Calculated properties

| Crystal | Symmetry | Case | Functional | Volume per atom [Å³/atom] | experiment |
|---|---|---|---|---|---|
| ordered Ta$_{0.5}$Nb$_{0.5}$C | No. 123 | - | LDA | 10.9 | - |
| BeZn$_3$S$_4$ | No. 160 | - | PBEsol | 18.0 | - |
| ordered Cd$_{0.5}$Zn$_{0.5}$Se | No. 160 | - | AM05 | 25.9 | - |
| moschelite (HgI) | - | ε_[100] = +0.75%, uniaxial | MACE-MPA-0+D3(BJ) (machine-learned potential) | 36.3 | unstrained HgI (I4/mmm): volume 35.39 Å³/atom (diffraction) |
| Ba$_2$SnTiO$_6$ | No. 123 | ε$_{biax}$ = -1% in the (110) plane | PET-OMat-S (machine-learned potential) | 13.7 | - |
| In2NP | P-3m1 | - | r2SCAN | 16.8 | - |
| YbGeBiCl | No. 160 | - | rev-vdW-DF2 | 28.7 | - |
| LiBGeO$_4$ | No. 82 | - | r2SCAN | 10.0 | volume 9.99 Å³/atom (diffraction) |
| ZrSSe | No. 164 | - | optB88-vdW | 24.5 | - |
| LiTlSn$_2$As$_4$ | No. 82 | at p = 3 GPa | MACE-MPA-0 (machine-learned potential) | 26.8 | - |
| WMoS$_2$Se$_2$ | No. 187 | - | rev-vdW-DF2 | 19.5 | - |
| Au3CuSn4 | P2/m | -2% uniaxial strain along [001] | PBEsol | 21.4 | - |
| LaScN2 | P4/mmm, No. 123 | - | LDA | 14.7 | - |
| TiMo | R-3m | at 6 GPa | AM05 | 15.2 | - |
| LaMnGa$_2$ | No. 123 | ε$_{biax}$ = +1.2% in the (001) plane | PBEsol | 19.2 | - |
| Li$_2$TaVO$_6$ | No. 146 | ε_[0001] = +2%, uniaxial | PBE | 10.4 | - |